Computed values

cubic NaK7S4 (P-43m, no. 215)
functional: PET-OMAD-S (machine-learned potential)
Hill-averaged shear modulus GH: 9.73 GPa
E_VRH: 25.32 GPa
highest Gamma-point phonon wavenumber of the calculated cell: 193.4 cm-1
ΔH_mix relative to Na2S (Fm-3m) and K2S (Fm-3m): 17.03 meV/atom
ν_VRH: 0.302
polycrystalline longitudinal elastic wave velocity vl: 4.296 km/s

tetragonal LiNaH2 (P4/mmm, no. 123)
functional: DFT (PBEsol)
Hill-averaged shear modulus GH: 27.27 GPa
E_VRH: 62.28 GPa
highest Gamma-point phonon wavenumber of the calculated cell: 1012 cm-1
ΔH_mix relative to LiH (Fm-3m) and NaH (Fm-3m): 65.22 meV/atom
ν_VRH: 0.142
polycrystalline longitudinal elastic wave velocity vl: 7.394 km/s

vacancy-ordered double perovskite HfCs2I6
functional: DFT (r2SCAN)
Hill-averaged shear modulus GH: 5.69 GPa
E_VRH: 14.38 GPa
elastic stiffness constant C11: 15.26 GPa
elastic stiffness constant C12: 7.60 GPa
elastic stiffness constant C44: 7.42 GPa

hexagonal InN, -0.5% [0001] uniaxial strain
functional: DFT (PBEsol)
Hill-averaged shear modulus GH: 53.57 GPa
E_VRH: 142.0 GPa
elastic stiffness constant C11: 214.6 GPa
elastic stiffness constant C12: 107.2 GPa
elastic stiffness constant C13: 90.01 GPa
elastic stiffness constant C33: 217.9 GPa
experiment: InN (P63mc): C11 225 GPa (film, grazing-incidence inelastic x-ray scattering), C13 108 GPa (film, grazing-incidence inelastic x-ray scattering), C33 265 GPa (film, grazing-incidence inelastic x-ray scattering); unstrained InN (P63mc): C12 104 GPa (298 K)

rhombohedral RbO3I (R3m, no. 160)
functional: MACE-MPA-0 (machine-learned potential)
Hill-averaged shear modulus GH: 12.31 GPa
E_VRH: 30.16 GPa
elastic stiffness constant C11: 44.57 GPa
elastic stiffness constant C12: 12.85 GPa
elastic stiffness constant C13: 9.86 GPa
elastic stiffness constant C33: 21.32 GPa

B1 LiF, at a pressure of 10 GPa
functional: DFT (PBE)
Hill-averaged shear modulus GH: 67.53 GPa
E_VRH: 167.3 GPa
elastic stiffness constant C11: 191.7 GPa
elastic stiffness constant C12: 64.25 GPa
elastic stiffness constant C44: 70.19 GPa
experiment: LiF (Fm-3m) at ambient pressure: shear modulus 48.8 GPa, Young's modulus 110 GPa, C11 118 GPa (single crystal), C12 46 GPa (293 K), C44 62.8 GPa (single crystal, 300 K, adiabatic)

cubic CuSc (Pm-3m, no. 221), using the ScAu cell parameters
functional: DFT (LDA)
remark: doubtful
Hill-averaged shear modulus GH: 33.35 GPa
ν_VRH: 0.252
polycrystalline longitudinal elastic wave velocity vl: 4.518 km/s
polycrystalline transverse sound velocity: 2.602 km/s
Debye temperature ΘD from the average sound velocity: 326.5 K

cubic MgO (Fm-3m, no. 225)
functional: DFT (PBEsol)
Hill-averaged shear modulus GH: 127.7 GPa
E_VRH: 303.0 GPa
elastic stiffness constant C11: 300.5 GPa
elastic stiffness constant C12: 91.72 GPa
elastic stiffness constant C44: 146.0 GPa
highest Gamma-point phonon wavenumber of the calculated cell: 540.6 cm-1
experiment: shear modulus 128 GPa (cubic, polycrystal, 293 K), Young's modulus 310 GPa (NaCl type, polycrystal), C11 297.08 GPa (single crystal, 298 K), C12 93 GPa (periclase, single crystal, 298 K, adiabatic), C44 155 GPa (cubic, single crystal, 298 K)

tetragonal InScN2 (P-4m2, no. 115), +1% biaxial strain parallel to (001)
functional: DFT (PBEsol)
Hill-averaged shear modulus GH: 44.27 GPa
E_VRH: 119.9 GPa
elastic stiffness constant C11: 227.4 GPa
elastic stiffness constant C12: 78.09 GPa
elastic stiffness constant C13: 120.6 GPa

hcp Sc (P63/mmc)
functional: PET-OMAD-S (machine-learned potential)
Hill-averaged shear modulus GH: 25.23 GPa
E_VRH: 64.48 GPa
elastic stiffness constant C11: 81.87 GPa
elastic stiffness constant C12: 30.79 GPa
elastic stiffness constant C13: 32.78 GPa
elastic stiffness constant C33: 78.96 GPa
experiment: shear modulus 29.4 GPa (298 K), Young's modulus 74.4 GPa (hexagonal), C11 99.3 GPa (295 K, measured values compiled by Hearmon), C12 39.7 GPa (hcp, 300 K), C13 29.4 GPa (single crystal), C33 107 GPa (single crystal)

rhombohedral NbTiC (R3m, no. 160)
functional: PET-MAD-S 1.6 (machine-learned potential)
Hill-averaged shear modulus GH: 33.23 GPa
E_VRH: 93.36 GPa
elastic stiffness constant C11: 299.7 GPa
elastic stiffness constant C12: 93.94 GPa
elastic stiffness constant C13: 100.9 GPa
elastic stiffness constant C33: 279.7 GPa

Mg4TlAg3 (Im-3m)
functional: PET-OMAD-S (machine-learned potential)
Hill-averaged shear modulus GH: 21.21 GPa
E_VRH: 56.81 GPa
highest Gamma-point phonon wavenumber of the calculated cell: 261.0 cm-1
ΔH_mix relative to MgTl (Pm-3m) and MgAg (Pm-3m): 35.69 meV/atom
ν_VRH: 0.340

cubic Ga4SbN3 (P-43m, no. 215)
functional: PET-OMAD-S (machine-learned potential)
Hill-averaged shear modulus GH: 57.81 GPa
E_VRH: 148.9 GPa
highest Gamma-point phonon wavenumber of the calculated cell: 473.2 cm-1
ΔH_mix relative to GaSb (F-43m) and GaN (F-43m): 473.2 meV/atom
ν_VRH: 0.288
hardness (Vickers, empirical estimate): 8.730 GPa

tetragonal HfTi2CN2 (I4/mmm, no. 139)
functional: PET-OMAD-S (machine-learned potential)
Hill-averaged shear modulus GH: 167.3 GPa
E_VRH: 412.2 GPa
elastic stiffness constant C11: 463.3 GPa
elastic stiffness constant C12: 182.4 GPa
elastic stiffness constant C13: 103.4 GPa
elastic stiffness constant C33: 604.6 GPa

zinc-blende GaP (F-43m, no. 216)
functional: PET-OMAD-S (machine-learned potential)
Hill-averaged shear modulus GH: 45.11 GPa
E_VRH: 113.6 GPa
elastic stiffness constant C11: 119.0 GPa
elastic stiffness constant C12: 58.14 GPa
elastic stiffness constant C44: 58.74 GPa
ν_VRH: 0.259
experiment: shear modulus 56.5 GPa, Young's modulus 142 GPa, C11 140.5 GPa (quoted from Yogurtcu et al. 1981), C12 62.03 GPa, C44 70.33 GPa (single crystal, 300 K), Poisson's ratio 0.31 (single crystal)

rhombohedral CdCS3 (R-3c, no. 167)
functional: DFT (PBE)
Hill-averaged shear modulus GH: 15.75 GPa
E_VRH: 42.42 GPa
elastic stiffness constant C11: 87.03 GPa
elastic stiffness constant C12: 43.80 GPa
elastic stiffness constant C13: 32.56 GPa

cubic In3BP4 (P-43m, no. 215)
functional: GFN1-xTB (tight binding)
Hill-averaged shear modulus GH: 27.89 GPa
E_VRH: 74.85 GPa
highest Gamma-point phonon wavenumber of the calculated cell: 484.2 cm-1
ΔH_mix relative to InP (F-43m) and BP (F-43m): 215.0 meV/atom
ν_VRH: 0.342
hardness (Vickers, empirical estimate): 4.211 GPa

wurtzite ZnS (P63mc)
functional: DFT (PBEsol)
Hill-averaged shear modulus GH: 33.90 GPa
E_VRH: 89.00 GPa
elastic stiffness constant C11: 126.9 GPa
elastic stiffness constant C12: 60.64 GPa
elastic stiffness constant C13: 46.91 GPa
experiment: shear modulus 33.3 GPa (single crystal), Young's modulus 87.3 GPa (single crystal), C11 131.2 GPa, C12 66.3 GPa, C13 50.9 GPa

rhombohedral HgPbO2 (R-3m, no. 166)
functional: DFT (PBEsol)
Hill-averaged shear modulus GH: 10.80 GPa
E_VRH: 30.59 GPa
elastic stiffness constant C11: 64.12 GPa
elastic stiffness constant C12: 38.01 GPa
elastic stiffness constant C13: 64.43 GPa

tetragonal ZrS (P4/nmm, no. 129)
functional: CHGNet 0.3.0 (machine-learned potential)
Hill-averaged shear modulus GH: 21.81 GPa
E_VRH: 58.44 GPa
elastic stiffness constant C11: 107.1 GPa
elastic stiffness constant C12: 74.56 GPa
elastic stiffness constant C13: 37.12 GPa
elastic stiffness constant C33: 68.68 GPa

hcp Li (P6_3/mmc, no. 194)
functional: PET-OMAD-S (machine-learned potential)
Hill-averaged shear modulus GH: 4.49 GPa
E_VRH: 12.07 GPa
elastic stiffness constant C11: 18.71 GPa
elastic stiffness constant C12: 13.20 GPa
elastic stiffness constant C13: 6.33 GPa
elastic stiffness constant C33: 26.61 GPa
experiment: Li (Im-3m): Young's modulus 10.7 GPa (298 K, Hill average of elastic constants measured by nanoindentation); Li (bcc, Im-3m): shear modulus 4.3 GPa

cubic TaKO3 (Pm-3m, no. 221), at a pressure of 6 GPa
functional: DFT (PBEsol)
Hill-averaged shear modulus GH: 136.7 GPa
E_VRH: 342.3 GPa
elastic stiffness constant C11: 511.9 GPa
elastic stiffness constant C12: 89.61 GPa
elastic stiffness constant C44: 101.4 GPa
experiment: TaKO3 (Pm-3m) at ambient pressure: shear modulus 124 GPa, Young's modulus 316 GPa, C44 107.1 GPa; TaKO3 (cubic, Pm-3m) at ambient pressure: C11 431 GPa (single crystal, 298 K), C12 103 GPa (single crystal, 298 K)

tetragonal W2GeSi3 (P4mm, no. 99)
functional: PET-MAD-S 1.6 (machine-learned potential)
Hill-averaged shear modulus GH: 166.5 GPa
E_VRH: 387.2 GPa
elastic stiffness constant C11: 356.4 GPa
elastic stiffness constant C12: 109.4 GPa
elastic stiffness constant C13: 84.80 GPa
elastic stiffness constant C33: 456.2 GPa

zinc-blende GaAs (F-43m, no. 216)
functional: PET-OMAD-S (machine-learned potential)
Hill-averaged shear modulus GH: 37.52 GPa
E_VRH: 94.08 GPa
elastic stiffness constant C11: 97.14 GPa
elastic stiffness constant C12: 46.93 GPa
elastic stiffness constant C44: 49.12 GPa
ν_VRH: 0.254
experiment: shear modulus 46.6 GPa, Young's modulus 120 GPa (zincblende), C11 118.8 GPa (single crystal, 300 K), C12 53.8 GPa (zinc blende, 300 K), C44 59.9 GPa (zincblende, 300 K), Poisson's ratio 0.25

trigonal VTaN (P3m1, no. 156)
functional: PET-MAD-S 1.6 (machine-learned potential)
Hill-averaged shear modulus GH: 88.71 GPa
E_VRH: 237.2 GPa
elastic stiffness constant C11: 406.4 GPa
elastic stiffness constant C12: 124.3 GPa
elastic stiffness constant C13: 182.7 GPa
elastic stiffness constant C33: 399.6 GPa

InBNP (R3m)
functional: DFT (PBEsol)
Hill-averaged shear modulus GH: 75.95 GPa
E_VRH: 192.0 GPa
elastic stiffness constant C11: 247.9 GPa
elastic stiffness constant C12: 68.87 GPa
elastic stiffness constant C13: 63.92 GPa
elastic stiffness constant C33: 343.4 GPa

tetragonal VTiSi2 (P4/mmm, no. 123)
functional: MACE-MPA-0 (machine-learned potential)
Hill-averaged shear modulus GH: 46.15 GPa
E_VRH: 122.0 GPa
elastic stiffness constant C11: 186.7 GPa
elastic stiffness constant C12: 150.0 GPa
elastic stiffness constant C13: 15.76 GPa
elastic stiffness constant C33: 288.9 GPa

tetragonal SnSiO4 (I4_1/amd, no. 141)
functional: PET-OMAD-S (machine-learned potential)
Hill-averaged shear modulus GH: 90.75 GPa
E_VRH: 236.8 GPa
elastic stiffness constant C11: 364.2 GPa
elastic stiffness constant C12: 60.63 GPa
elastic stiffness constant C13: 142.6 GPa
elastic stiffness constant C33: 430.6 GPa

B1 PbSe, at a pressure of 2 GPa
functional: DFT (PBEsol)
Hill-averaged shear modulus GH: 31.81 GPa
E_VRH: 81.55 GPa
elastic stiffness constant C11: 161.0 GPa
elastic stiffness constant C12: 12.95 GPa
elastic stiffness constant C44: 16.59 GPa
ν_VRH: 0.282
experiment: PbSe (Fm-3m) at ambient pressure: Young's modulus 65.2 GPa (300 K, ultrasonic pulse-echo), Poisson's ratio 0.29 (300 K, ultrasonic pulse-echo); PbSe (clausthalite, Fm-3m) at ambient pressure: shear modulus 25.9 GPa; PbSe (cubic, Fm-3m) at ambient pressure: C11 117.8 GPa (single crystal, 298 K), C44 16 GPa; PbSe (rock salt, Fm-3m) at ambient pressure: C12 19.7 GPa (77.4 K)

tetragonal PtTa2W (P4/mmm, no. 123)
functional: EAM (force field)
remark: doubtful: it relaxed to a cell whose proportions differ from the given one's by over 8%
Hill-averaged shear modulus GH: 70.52 GPa
E_VRH: 190.0 GPa
elastic stiffness constant C11: 334.3 GPa
elastic stiffness constant C12: 131.2 GPa
elastic stiffness constant C13: 170.1 GPa
elastic stiffness constant C33: 254.1 GPa

B3NP2 (Imm2)
functional: PET-OMat-S (machine-learned potential)
Hill-averaged shear modulus GH: 182.5 GPa
E_VRH: 415.4 GPa
ν_VRH: 0.138
hardness (Vickers, empirical estimate): 27.56 GPa
polycrystalline longitudinal elastic wave velocity vl: 11.83 km/s
polycrystalline transverse sound velocity: 7.669 km/s

xenotime-type ScAsO4
functional: PET-OMAD-S (machine-learned potential)
Hill-averaged shear modulus GH: 70.13 GPa
E_VRH: 181.7 GPa
elastic stiffness constant C11: 240.8 GPa
elastic stiffness constant C12: 56.27 GPa
elastic stiffness constant C13: 109.8 GPa
elastic stiffness constant C33: 347.4 GPa